r2SCAN+rVV10 predicts that a (001)-oriented surface of tetragonal potassium silver telluride (KAg2Te2) (I4/mmm) has a surface energy γ of 0.34 J m-2. r2SCAN+rVV10 predicts that monoclinic HfIn7Ag8Te8Se8 (C2) has a shear modulus of 11 GPa and a Young's modulus of elasticity of 31 GPa. the study of adsorption in BEEF-vdW (on RPBE's structures) gives a (010)-oriented surface of orthorhombic titanium silicide (Ti5Si4) (Pnma) a BEEF-vdW error estimate for E_ads(H) of 0.08 eV, a standard deviation σ_BEEF of the binding energy of adsorbed OH of 0.31 eV and a Bayesian error estimate (BEEF-vdW) for the difference in hydrogen and OH adsorption energies of 0.25 eV. HSE06 with spin-orbit coupling where it matters, at 300 K gives beta-tantalum oxide nitride (P2_1/c) an electron density-of-states effective mass (HSE06) of 0.92 m0. r2SCAN+U predicts that a neutral Mn vacancy defect (Vac_Mn) in cubic lithium manganese fluoride (Li2Mn3F8) (P4_332) (manganese-rich environment) has an energy of formation of 4.90 eV. HSE06 predicts that BaHf4N6 (Cmcm) has a magnetic moment per atom of 0.00 μ_B/atom. r²SCAN predicts that rhombohedral intermetallic PrMg2Ni9 (10-14) (R-3m) has a surface energy γ of 1.85 J m-2. r2SCAN+rVV10 predicts that a (0001)-oriented surface of rhombohedral scandium titanium oxide (Sc3TiO6) (R-3) (remark: may be polar) has a surface energy γ of 1.57 J m-2. r2SCAN+rVV10 predicts that HoScO3 (Pnma) has a V/N of 12.0 Å^3/atom. In the lab, it shows a volume of 12.26 Å³/atom (diffraction). HSEsol predicts that monoclinic palladium diselenide has a magnetic moment per atom of 0.00 μ_B/atom. r2SCAN+rVV10 predicts that the (100) surface of CO (Pnma) has a surface energy γ of 0.05 J m-2. r²SCAN predicts that hexagonal intermetallic Zr2VRe3 (0001) (P6_3/mmc) has a surface energy γ of 2.86 J m-2. r²SCAN gives orthorhombic hafnium zirconium aluminum nitride (Hf2ZrAlN) (Cmcm) a D_calc of 9.63 g cm⁻³, a decomposition energy ΔEd (compound minus competing phases) of 1 meV/atom, a cohesive energy Ec of 6.46 eV/atom and a D(EF) of 0.47 per eV per atom. r2SCAN+rVV10 predicts that monoclinic intermetallic PtAu2Sn4 (C2/m) has a crystal elongation from the Wulff construction of 1.01, an equilibrium morphology flatness of 1.176, a Wulff area ratio A_{hkl}/A_total for the dominant form of 18 %, a weighted surface energy of the Wulff shape of 1.01 J m-2, an E_form (5 nm NP) of -0.088 eV/atom and a Wadell sphericity of the Wulff polyhedron of 0.95. r²SCAN gives the (110) surface of Mn2FeSi (F-43m) a meta-GGA (r2SCAN) adsorption energy for *H of -0.88 eV, a meta-GGA (r2SCAN) adsorption energy for *N of -1.10 eV and a r2SCAN adsorption energy of H relative to that of N of 0.22 eV. a hybrid's calculation of manganese's light (HSE06 ΔSCF on r2SCAN+U's structure, scaled to measurement) gives trigonal CaTa2O6 (calcium metatantalate) (P-31m) an Eem(Mn²⁺) of 2.457 eV.